First-principles data

Compound; Symmetry; System; lab value; Functional; Remark; Result
orthorhombic GeO₄Si; P2₁2₁2; biaxially strained by -1.2% in the (100) plane; -; DFT (PBEsol); -; static dielectric constant 12.2
Co7Fe3; P3m1; -; -; PET-OMat-S (machine-learned potential); -; bulk modulus 99 GPa
monoclinic CaCd₂O₄Zn; Pm; -; -; SevenNet-0 (machine-learned potential); -; bulk modulus 88 GPa
rhombohedral Ba₂N; R-3m; -; volume = 35.03 Å³/atom (293 K, diffraction); PET-OMAD-S (machine-learned potential); -; volume 34.3 Å³ per atom
trigonal HfSSe; P3m1; -; -; PBE+D3(BJ); -; formation energy -1.52 eV per atom
rhombohedral Co₄GeSi₃; R3; biaxially strained by -0.5% in the (0001) plane; -; DFT (PBE); -; volume 11.3 Å³ per atom
monoclinic MoSe₇TeW₃; Cm; sheared by +1.12% between the [001] and [010] axes; -; GFN1-xTB (tight binding); doubtful; electron effective mass 0.67 electron masses
hexagonal AsCa₄KO₃; P-6m2; biaxially strained by -3% in the (10-10) plane; -; mBJ; doubtful; hole mass (harmonic mean over directions) 3.572 m_e
rhombohedral C₂TaTi; R-3m; -; -; DFT (PBEsol); -; "density of states within about 0.2 eV of the Fermi level 0.295 states/eV per atom; mean Fermi velocity 6.799 10⁵ m/s"
Zn2InGaO5; P63/mmc; -; -; DFT-LDA; doubtful: it includes the strain energy of another functional's geometry; formation energy -1.81 eV per atom
orthorhombic O₆Si₂Zr; C222; biaxially strained by +2.4% in the (001) plane; -; SevenNet-0+D3(BJ) (machine-learned potential); -; volume 17.7 Å³ per atom
TiWRuAl2; I4mm; -; -; DFT (PBEsol); without LO-TO splitting; highest zone-center phonon 379 cm⁻¹
trigonal Mg₃Sb₂; -; -; band gap = 0.82 eV (α, 298 K); PBE0; -; calculated band gap 1.24 eV
ReNbTe4; P3m1; at 3 GPa; -; rev-vdW-DF2; -; change in volume -7.534 %
monoclinic Bi₂NbSbSe₁₄Y₄; C2/m; -; -; DFT-LDA; doubtful: it includes the strain energy of another functional's geometry; formation energy -0.85 eV per atom
L11 CuPt; -; -; -; PET-OMat-S (machine-learned potential); -; formation energy -0.17 eV per atom
rutile-type O₂Ru; -; biaxially strained by +2.4% in the (001) plane; unstrained O2Ru (P42/mnm): volume = 10.45 Å³/atom (diffraction); MACE-MPA-0 (machine-learned potential); -; volume 11.2 Å³ per atom
B1 LaP; -; -; volume = 27.18 Å³/atom (diffraction); r2SCAN meta-GGA; -; volume 27.9 Å³ per atom
ZrHfO4; Cmmm; -; -; DFT (PBEsol); doubtful; "Poisson's ratio (Hill average) 0.302; longitudinal speed of sound in a polycrystal 6.927 km/s"
α-Ti; P63/mmc; +1% uniaxial strain along [1-100]; -; DFT (PBE); without LO-TO splitting; highest zone-center phonon 180 cm⁻¹
LiMnAs; P4/nmm; -; -; DFT (PBE); -; calculated band gap 0.21 eV
orthorhombic AuITe₂; Pmma; biaxially strained by +3% in the (010) plane; unstrained AuITe2 (Pmma): volume = 30.24 Å³/atom (diffraction); PBE+D3; -; volume 32.6 Å³ per atom
orthorhombic C₂LaNi; Amm2; -; -; DFT (PBE); -; formation energy -0.28 eV per atom
rhombohedral AlNi; R-3m; -; -; SevenNet-0 (machine-learned potential); -; lowest optical phonon at the zone centre (negative if imaginary) 228.8 cm⁻¹
ScSbSe2Te; R3m; -; -; DFT-LDA; -; electron effective mass 1.05 electron masses
CaMg2Cl6; -; sheet; -; SevenNet-0 (machine-learned potential); -; formation energy -2.11 eV per atom
HfMoSi2C4; P3m1; -; -; r2SCAN meta-GGA; -; volume 12.3 Å³ per atom
monoclinic AlGa₃N₄; Cm; +2.4% [001] uniaxial strain; -; DFT (PBEsol); -; volume 11.3 Å³ per atom
tetragonal Ga₂PtRh; P4/mmm; -; -; DFT (PBEsol); -; "resistivity times mean free path, ρλ (in the basal plane) 7.789 10⁻¹⁶ Ω m²; resistivity times mean free path, ρλ (along c) 20.88 10⁻¹⁶ Ω m²"
alpha-NaS; -; -; -; DFT (PBE); -; hole mass (harmonic mean over directions) 1.072 m_e
orthorhombic AlAsInSb; Pmm2; -; -; PBE+D4; -; calculated band gap 0.22 eV
tetragonal GeSc₂Se₂Te₂; I-4m2; biaxially strained by -0.8% in the (001) plane; -; r2SCAN meta-GGA; -; "lattice constant a 5.626 Å; lattice constant c 11.60 Å; density 5.207 g/cm³; mean distance to the nearest neighbour 2.787 Å; shortest distance from Te to its first shell of neighbours 2.813 Å; longest distance from Te to its first shell of neighbours 2.946 Å"